DFT results

| Formula | Symmetry | Case | Theory | Remark | Result | lab value |
|---|---|---|---|---|---|---|
| In2AlP2Sb | P3m1 | on the lattice of In2GaP2Sb | HSE06 | - | lowest optical-branch frequency at the BZ center (negative for an imaginary mode) 42.80 cm⁻¹ | - |
| Z-phase TaCrN | P4/nmm | -0.5% biaxial strain in the (100) plane | MACE-MPA-0 (machine-learned potential) | without LO-TO splitting | highest Γ-point phonon frequency 409 cm⁻¹ | - |
| Gd3Te2Se | P-3m1 | - | r2SCAN | not the ground state | atomic volume 28.3 Å^3/atom | - |
| ordered Al2Se1.5S1.5 | Cm | - | evGW0@PBEsol | - | calculated bandgap 2.52 eV | - |
| LiAu2Si | Fm-3m | - | PET-OMat-S (machine-learned potential) | - | bulk modulus B 90 GPa | - |
| Sc2Ni2Te | P-6m2 | lattice fixed to that of Y2Ni2Te | LDA+U+SOC | - | density of electronic states g(E) within roughly 0.2 eV on either side of the Fermi level 1.305 states/eV per atom; largest atomic spin magnetic moment 0.082 μB; largest absolute orbital contribution to an atom's magnetic moment 0.011 μB | - |
| Ga5AlP2As4 | R3 | - | PBEsol | - | hole effective mass (harmonic mean over directions) 0.180 m_e; Hill shear modulus 44.56 GPa; polycrystalline Young's modulus (Hill) 111.5 GPa; elastic stiffness coefficient c11 139.7 GPa; elastic stiffness coefficient c12 48.47 GPa | - |
| sodium hexafluoroniobate(V) | Fm-3m | - | SevenNet-0 (machine-learned potential) | - | formation energy from the elements -3.04 eV/atom | - |
| YAgSe2 | P2/m | - | PET-OMat-S (machine-learned potential) | - | atomic volume 26.6 Å^3/atom | - |
| In2SeCl4 | I4/mmm | - | r2SCAN | without LO-TO splitting | highest Γ-point phonon frequency 257 cm⁻¹ | - |
| Sc2TiNbGe2 | P-4m2 | - | LAK | - | formation energy from the elements -0.69 eV/atom | - |
| TaRuGe | P-6m2 | - | r2SCAN | - | formation energy from the elements -0.36 eV/atom | - |
| ordered PbGe0.25Sn0.75 | Cm | - | vdW-DF2 | - | calculated bandgap 0.00 eV | - |
| A15 Ta3Au | Pm-3n | -1% (001) biaxial strain | MACE-MPA-0 (machine-learned potential) | - | atomic volume 17.1 Å^3/atom | unstrained Ta3Au (Pm-3n): volume 17.78 Å³/atom (diffraction) |
| ordered Ga0.2Al0.8Sb | Cm | - | PBEsol | without LO-TO splitting | highest Γ-point phonon frequency 318 cm⁻¹ | - |
| Cd2HfSnO6 | R3 | +1.5% biaxial strain in the (0001) plane | TM | - | atomic volume 12.8 Å^3/atom | - |
| NaCdPSe4 | I-4 | - | LDA | - | formation energy from the elements -0.38 eV/atom | - |
| ZrSn2S4Se2 | P3m1 | +3% uniaxial strain along [11-20] | rVV10 | - | lowest optical-branch frequency at the BZ center (negative for an imaginary mode) 21.09 cm⁻¹ | - |
| BaCa4Cd | P4/mmm | -3% (001) biaxial strain | HSEsol | without LO-TO splitting | highest Γ-point phonon frequency 152 cm⁻¹ | - |
| LiMoOsGa | F-43m | lattice fixed to that of LiMoOsAl | r2SCAN | - | density of electronic states g(E) within roughly 0.2 eV on either side of the Fermi level 0.102 states/eV per atom | - |
| LiNaSO4 | I-4 | - | AFQMC | - | E_coh per atom 4.390 eV/atom | - |
| ordered In0.75Ga0.25As | P-4m2 | under biaxial strain of +1.5% in the (110) plane, other dimensions fixed | PET-OMAD-S (machine-learned potential) | without LO-TO splitting | highest Γ-point phonon frequency 230 cm⁻¹ | - |
| Sr2Cu2HgO2Se2 | I4/mmm | - | rMS-RPBEl | - | density of electronic states g(E) within roughly 0.2 eV on either side of the Fermi level 0.057 states/eV per atom | - |
| ZrCoGe2Si2 | R3m | - | PBEsol | - | density of electronic states g(E) within roughly 0.2 eV on either side of the Fermi level 0.285 states/eV per atom; Hill shear modulus 70.62 GPa; polycrystalline Young's modulus (Hill) 180.7 GPa; elastic stiffness coefficient c11 199.6 GPa; elastic stiffness coefficient c12 107.5 GPa; elastic stiffness coefficient c13 82.77 GPa | - |